Calculated properties

With EAM (force field), we obtain for CsCl-type CoFe a volume per atom of 11 Å^3/atom. As measured, it has a volume of 11.66 Å³/atom (diffraction).

With DFT (PBEsol), we obtain for Sc2InGaO6 (space group R3, rhombohedral) (remark: without LO-TO splitting) an ω_max(Γ) of 633 cm⁻¹.

With DFT (PBE), we obtain for TiCoNiSi6 (space group P3m1) a formation energy per atom of -0.3 eV atom⁻¹.

With DFT (PBEsol), we obtain for rock-salt LaSe (space group Fm-3m) (at 6 GPa) a density of states within about 0.2 eV of the Fermi energy of 0.536 states/eV per atom and a Fermi-surface average of vF of 7.504 10⁵ m/s.

With DFT (PBEsol), we obtain for IrSb3 (space group Im-3) (+1.6% uniaxial strain along [111]) an energy difference ΔE with respect to the unstrained lattice of 2.836 meV atom⁻¹ and a uniaxial stress (tension positive) of 2.299 GPa.

Calculations on Ta3CN2 (space group Amm2, orthorhombic) ([100] axis strained uniaxially by +2.4%) with DFT (PBEsol) yield a longest Ta–X distance (X = first-shell neighbor) of 2.191 Å and an avg. transverse strain εT of -0.472 %.

Calculations on Cd6STe5 (space group Cm, monoclinic) with DFT (PBE) yield an avg. NN distance at the Cd site (4 neighbors) of 2.820 Å.

With DFT (PBE), we obtain for Mn3Ir5C2 (space group Amm2) a maximum spin magnetic moment on a single atom of 4.020 μ_B.

Calculations on PbZrO3 (lead(II) zirconate) (space group P4mm, tetragonal) (+1.5% (001) biaxial strain, out-of-plane dimension fixed) with DFT (PBEsol) (remark: without LO-TO splitting) yield an ω_max(Γ) of 529 cm⁻¹.

Calculations on TiMoN2 (space group P63/mmc, hexagonal) with PET-OMat-S (machine-learned potential) yield a C44 of 214.9 GPa, a Poisson's ratio νH in the Hill approximation of 0.226, a longitudinal acoustic velocity (polycrystalline average) of 8.924 km s⁻¹, a speed of sound (shear waves, polycrystal) of 5.310 km s⁻¹ and a Debye characteristic temperature from elastic data of 816.5 K.

With PET-OMat-S (machine-learned potential), we obtain for CoPt2Cu2 (space group R3m, rhombohedral) a C44 of 55.15 GPa.

Calculations on Sn2SeTe (space group R-3m, rhombohedral) with DFT (LDA) yield a volume per atom of 28 Å^3/atom.

Calculations on CsPbClI2 (space group Pmmm, orthorhombic) with PW91 yield a computed lowest direct bandgap of 2.420 eV.

With DFT (PBEsol), we obtain for Ga3AlAsP2Sb (space group Amm2) (remark: doubtful) a reciprocal of the direction-averaged inverse hole effective mass of 0.289 mₑ.

Calculations on Nb3VSe6 (space group P6322, hexagonal) ([1-100] axis strained uniaxially by +0.75%) with DFT (PBEsol) yield a net magnetic moment μ of 0.2 μ_B/atom.

Calculations on CrFeHgZn (space group P4mm, tetragonal) (at 6 GPa) with RPBE (remark: not the ground state; doubtful: it relaxed to a cell whose proportions differ from the given one's by over 8%) yield a density of states within about 0.2 eV of the Fermi energy of 0.644 states/eV per atom, a Fermi-surface average of vF of 2.884 10⁵ m/s, a near-EF spin polarization of -38.89 % and a maximum spin magnetic moment on a single atom of 3.356 μ_B.